When the 197Au Mössbauer spectrum of intermetallic Y12Co6Au (Im-3) is calculated with DFT-r2SCAN, the Au quadrupole splitting is 0.00 mm/s.

We ran r²SCAN+rVV10 on Ca4SbI5 (C2/m) and found that its b-axis electron effective mass is 0.31 m₀, its conduction-band effective mass along c is 0.38 m₀ and its effective electron mass along a* is 2.2 m₀.

When intermetallic Ba14Ir3Au6 (P3m1) is calculated with DFT-r2SCAN, the 5d-projected local density of states at the Fermi level per eV per barium atom is 0.63, the 5d-projected local density of states at the Fermi level per eV per iridium atom is 0.15 and the 5d-projected local density of states at the Fermi level per eV per gold atom is 0.024.

We ran DFT-r2SCAN on intermetallic Zr2Cu4GaAl (P-3m1) and found that its colour parameter L* is 77, its a* coordinate in CIELAB color space is -1, its b* value is 1 and its CIELAB chroma is 1.

We ran DFT-HSE06 on TaNb3Se2 (tantalum niobium selenide) (C2/m) and found that its calculated energy band gap is 0.0 eV.

When Hf4W2Al3C3 (C2/c) is calculated with DFT-r2SCAN, the ΔHf is -0.6 eV/atom.

We ran r²SCAN+rVV10 on Ta2NiSe7 (C2/m) and found that its cell volume per atom is 22 Å³ per atom.

We ran r²SCAN+rVV10 on ZrF4·3H2O (P21/c) and found that its stiffness coefficient c11 is 99.9 GPa, its stiffness coefficient c12 is 20.2 GPa, its stiffness coefficient c13 is 22.1 GPa, its stiffness coefficient c22 is 47.4 GPa, its stiffness coefficient c23 is 29.8 GPa and its stiffness coefficient c33 is 58.2 GPa.

We ran DFT-r2SCAN on Sr2Pd4InSi3 (strontium palladium indium silicide) (P-4m2) and found that its cell volume per atom is 20 Å³ per atom.

We ran r²SCAN+rVV10 on ZrVSe4 (zirconium vanadium selenide) (C2/m) and found that its 4d-projected local density of states at the Fermi level per eV per zirconium atom is 0.083, its 3d-projected local density of states at the Fermi level per eV per vanadium atom is 0.55 and its 4p-projected local density of states at the Fermi level per eV per selenium atom is 0.23.

We ran r²SCAN+rVV10 on Nb2PdS6 (C2/m) and found that its optical absorption per unit volume of a small spherical particle in water between 400 and 700 nm is 7.6 μm²/μm³ and its optical absorption per unit volume of a small spherical particle in water between 700 and 1350 nm is 3.8 μm²/μm³.

Measurements on C18H16N4O2S (P1) find a volume of 9.73 Å³/atom (150 K, diffraction). We ran r²SCAN+rVV10 on C18H16N4O2S (P1) and found that its cell volume per atom is 9 Å³ per atom.

When K2AgTaS4 (potassium silver tantalum sulfide) (Fddd) is calculated with r²SCAN+rVV10, the occupied S 3p band centre relative to the VBM is -2.08 eV.

When Nb5Se4 (I4/m) is calculated with DFT-r2SCAN, the N(EF) is 0.53 per eV per atom.

We ran r²SCAN+rVV10 on CsLiPr2S4 (cesium lithium praseodymium sulfide) (Cmcm) and found that its energy spacing of the two uppermost valence bands is 0.00 eV.

When intermetallic TbGa3 (P6_3/mmc) is calculated with DFT-r2SCAN, the elastic shear modulus is 48.3 GPa, the elastic modulus (E) is 120 GPa, the lateral contraction ratio ν is 0.25, the crystallographic density Dx is 7.98 g/cm³, the bulk modulus B is 78.9 GPa and the universal anisotropy index (5G_V/GR + KV/KR − 6) is 0.39.

When Sr2ZrO2S2 (I4/mmm) is calculated with DFT-HSE06, the calculated minimum direct band gap is 3.50 eV and the calculated band gap including spin-orbit coupling is 3.45 eV.

When Pd8In2As (palladium indium arsenide) (P4/mmm) is calculated with DFT-r2SCAN, the bulk modulus B0 is 161 GPa.

We ran DFT-HSE06 on C14H11BrClNO (P-1) and found that its calculated energy band gap is 2.9 eV.

When Ca3Be6(B3O10)(BO3)2F (P6_3/m) is calculated with DFT-r2SCAN, the number of electrons in occupied 2p states per B atom is 1.1, the occupied B 2p band centre relative to the VBM is -5.09 eV, the number of electrons in occupied 2p states per O atom is 5.0, the occupied O 2p band centre relative to the VBM is -3.12 eV, the number of electrons in occupied 2p states per F atom is 5.7 and the occupied F 2p band centre relative to the VBM is -3.97 eV.

When VW3Cr2 (P4/mmm) is calculated with DFT-r2SCAN, the mean imaginary part of the interband dielectric function from 800 to 2500 nm is 40.

We ran DFT-r2SCAN on intermetallic Nb5VRh2 (P-4m2) and found that its stiffness coefficient c11 is 399 GPa, its stiffness coefficient c12 is 119 GPa, its stiffness coefficient c13 is 116 GPa, its stiffness coefficient c33 is 385 GPa, its stiffness coefficient c44 is 70.2 GPa and its stiffness coefficient c66 is 70.4 GPa.

When NaBiCuBr5 (sodium bismuth copper bromide) (C2/c) is calculated with r²SCAN+rVV10, the average Bader charge of Na is 0.89 e, the average Bader charge of Bi is 1.49 e, the average Bader charge of Cu is 0.57 e and the average Bader charge of Br is -0.59 e.

We ran r²SCAN with spin–orbit coupling on Cs2SiF6 (Fm-3m) and found that its spin-orbit split-off energy is 0.033 eV, its valence-band spin splitting Δv is 0.00 meV, its valence-band spin-splitting coefficient α is 0.00 eV Å, its CB spin splitting is 0.00 meV and its spin-splitting coefficient αCB is 0.00 eV Å.